* rhombohedral HgCrF$_{6}$ [No. 148], cadmium-on-mercury substitution, 1-in-4 replacement: HSE06 hybrid DFT (remark: doubtful) calculated largest gap near E$_{F}$ 2.824 eV
* LaPbO2Cl [P21/m]: HSE06 hybrid DFT calculated largest gap near E$_{F}$ 4.250 eV, calculated energy gap between occupied and unoccupied states 4.250 eV
* monoclinic ZnWO$_{4}$ [No. 13]: SOGGA calculated largest gap near E$_{F}$ 2.859 eV, calculated energy gap between occupied and unoccupied states 2.859 eV
* monoclinic Ca$_{3}$V$_{2}$O$_{8}$ [No. 12], gold-on-vanadium substitution, 1-in-8 replacement: r2SCAN meta-GGA calculated largest gap near E$_{F}$ 2.009 eV, calculated energy gap between occupied and unoccupied states 0.683 eV [experiment: undoped Ca3V2O8 (R3c): band gap = 3.55 eV (powder, UV-vis diffuse reflectance)]